First-principles data

Q: What does PBEsol give for MnRu2PtNi4 in P4/mmm?
A: The volume is 11.9 Å³ per atom.

Q: What does PBEsol give for Mg1 Pt1 Rh1 Sc1 in P4̄2m?
A: The density of states within about 0.4 eV of the Fermi level is 0.357 states/eV per atom and the highest zone-centre vibration of the computed cell is 339.9 cm⁻¹.

Task: estimate the r²SCAN result for Ba6 Ni5 O15 in R32 (at 9 GPa) (remark: doubtful: two programs disagree under PBEsol).
Answer: shortest distance from Ba to its first shell of neighbours 2.496 Å

Q: What does HSE06 give for Zr in Fm-3m?
A: The volume is 23.4 Å³ per atom.
In experiments on Zr (Im-3m), the volume is 23.72 Å³/atom (diffraction).

Q: What does PET-OMat-S (machine-learned potential) give for Al1 Co2 Ge1 in Fm3̄m?
A: The bulk modulus is 160 GPa.

Q: What does rVV10 give for C₁₆H₈Br₂N₂O₂ in P2₁/c?
A: The hole mass (harmonic mean over directions) is 4.287 m_e.

Q: What does sX-LDA give for Ir1 Mo1 Nb2 O8 in Imm2?
A: The largest spin moment on one atom is 1.142 μB.

Task: estimate the DSH result for Al7PSb6 in I-4m2.
Answer: theoretical smallest direct gap 1.533 eV

Task: estimate the AM05 result for CdSnSTe in R3m (remark: doubtful: it includes the strain energy of another functional's geometry).
Answer: energy of formation -0.31 eV per atom

Task: estimate the vdW-DF3-opt2 result for Au4 Hf1 Sc1 Si2 in Amm2.
Answer: density of states within about 0.2 eV of the Fermi level 0.312 states/eV per atom

Q: What does MS0 give for Hf4 Mg1 N2 Se1 in P6̄m2?
A: The density of states within about 0.2 eV of the Fermi level is 0.391 states/eV per atom.

Task: estimate the r²SCAN+rVV10 result for 3R-TaS2 in R3m (+0.5% biaxial strain in the (0001) plane).
Answer: density of states within about 0.2 eV of the Fermi level 0.756 states/eV per atom and mean Fermi velocity 2.660 10⁵ m/s

Q: What does r²SCAN+SOC give for Hf5ZrZn2O2 in Amm2 (at 8 GPa)?
A: The density of states within about 0.2 eV of the Fermi level is 0.556 states/eV per atom.

Task: estimate the PBEsol+SOC result for Fe1 S1 in P6̄m2 (at 6 GPa) (remark: not the ground state).
Answer: net moment 0.97 μB per atom

Task: estimate the PBEsol result for Ca3 O6 S1 in R3̄.
Answer: elastic constant C33 244.1 GPa, elastic constant C44 48.99 GPa, Poisson's ratio (Hill average) 0.326, longitudinal speed of sound in a polycrystal 7.527 km/s, transverse speed of sound in a polycrystal 3.821 km/s and elastic Debye temperature 570.6 K

Q: What does PBEsol give for Co2 Rh3 V3 in Immm?
A: The volume is 12.4 Å³ per atom.